Calculated properties

Crystal, Symmetry, Case, Method, Volume per atom [A^3/atom], lab value
Sc₃N₂, R3̄m, -, HSE06, 14, -
Zr2B, R-3m, -, PET-OMAD-S (machine-learned potential), 16, -
Se, R-3, -, r²SCAN+D3(BJ), 27, volume 27.51 Å³/atom (diffraction)
GaMnF₆, R3̄, -, CHGNet 0.3.0 (machine-learned potential), 13, -
SnSc₄B₂Se, P6̄m2, -, LDA, 18, -
Ag₂AuMg₄, R3̄m, -, SevenNet-0 (machine-learned potential), 20, -
AlGa₂InAsSb₃, Cm, -, r²SCAN, 29, -
Sn₄Ru₃IrLa₂Ca₂, Fmm2, -, r²SCAN, 24, -
Pd4Ga, Cmmm, -, TM, 16, -
Co3PtN, Pm-3m, -, OFR2, 11, -
Mg3ZnO4, Pm-3m, +1% biaxial strain in the (001) plane, rigid-ion Morse (force field), 10, -
TiRb₂Cl₂I₄, C2/m, -, PET-OMat-S (machine-learned potential), 39, -
HfSTe, R3̄m, -, r²SCAN+D3(BJ), 27, -
ordered SrMg₀.₅Zn₀.₅, P4/mmm, -, r²SCAN, 33, -
HfBa₂Se₄, I4/mmm, biaxially strained by +1.5% in the (001) plane, r²SCAN, 32, -
Ba₂NF, R3̄m, -, vdW-DF2, 25, -
AuPdYMg, F4̄3m, -, SevenNet-l3i5 (machine-learned potential), 20, -
ordered Mg₀.₅Hg₀.₅S, R3̄m, -, r²SCAN, 24, -
Rb2LiSbCl6, Fm-3m, -, GGA-PBEsol, 27, -
Ag₂Mo, R3̄m, -, EAM (force field), 17, -
ordered Cs₀.₅K₀.₅Br, R3̄m, external pressure of 3 GPa, HSE06, 37, -
Nb₂MgO₆, P2₁/c, -, r²SCAN, 12, Nb2MgO6 (Pbcn): volume 11.31 Å³/atom (diffraction)
Y₂O₂Se, P3̄m1, biaxially strained by +1.2% in the (0001) plane, r²SCAN, 18, -
Ba₄Te₃O, Pm3̄m, -, OFR2, 38, -
GeGaSbSe, P3m1, -, BEEF-vdW, 30, -
rock-salt InAs, Fm-3m, -1.5% uniaxial strain along [110], optB88-vdW, 24, unstrained InAs (F-43m): volume 27.79 Å³/atom (diffraction)
AgCd₃NbTa₅, Amm2, -, PET-MAD-S 1.6 (machine-learned potential), 19, -
Ag₅Si, P6̄2m, -, SevenNet-l3i5 (machine-learned potential), 17, -
ordered MgSb₀.₅As₁.₅, C2, -, HSE12s, 26, -
K3ZnF6, P-1, -1.5% biaxial strain in the (001) plane, PET-MAD-S 1.6 (machine-learned potential), 16, -
B₃N₂P, Imm2, biaxially strained by +3.6% in the (100) plane, AM05, 8, -
AlGaInP₃, Cc, -, GFN1-xTB (tight binding), 23, -